ordered Hg0.5Zn0.5Se0.5Te0.5 in Pmm2
functional: HSE06
calculated band gap: 0.68 eV

Al2PdAu in Fm-3m, with the lattice vectors of Li2PdAu
functional: LDA
calculated band gap: 0.00 eV

WMo3Se2Te6 in P3m1
functional: LDA
calculated band gap: 0.58 eV

fluorite TiO2 in Fm-3m
functional: r²SCAN
calculated band gap: 1.48 eV
experiment: TiO2 (phase not stated): band gap = 3.05 eV (above 800 K)

ordered AlP0.5As0.5 in R3m
functional: PBE
calculated band gap: 1.38 eV

SrPbTi2O6 in P4mm, ordered P4mm structure with 67% unlike-atom pairs
functional: HSE06
calculated band gap: 2.73 eV
experiment: Pb0.5Sr0.5TiO3 (alloy): optical gap = 3.55 eV (film)

LaB6 in Pm-3m
functional: SCAN
calculated band gap: 0.00 eV

ordered In0.5Ga0.5Te in I4/mcm, uniaxial ε_[001] = +2.4%, ε⊥ = 0
functional: PBEsol
calculated band gap: 0.00 eV

Au2SrSnO4 in P-3m1
functional: PBEsol
calculated band gap: 0.00 eV

BaPbZr2O6 in P4/mmm, uniaxial [110] strain of +3%
functional: rSCAN
calculated band gap: 3.53 eV

Cs3FBr2 in P-6m2
functional: HSE03
calculated band gap: 5.14 eV

Ti2Ni2AlP in R3m, on the lattice of Ti2Pt2AlP
functional: r2SCANh
calculated band gap: 0.90 eV

Li3Sb in Fm-3m
functional: rVV10
calculated band gap: 0.73 eV
experiment: band gap = 1.25 eV (β)

Li2HfWO6 in R3, [0001]–[1-100] shear strain: +1.5%
functional: PBE
calculated band gap: 3.07 eV

Ag2I3 in R-3c, at p = 4.5 GPa
functional: RPBE+D3
calculated band gap: 0.00 eV

ZnMnTe2 in Cm
functional: WC
calculated band gap: 0.79 eV
experiment: ZnMnTe2 (alloy, F-43m): optical gap = 2.0 eV (UV-vis-NIR absorption edge)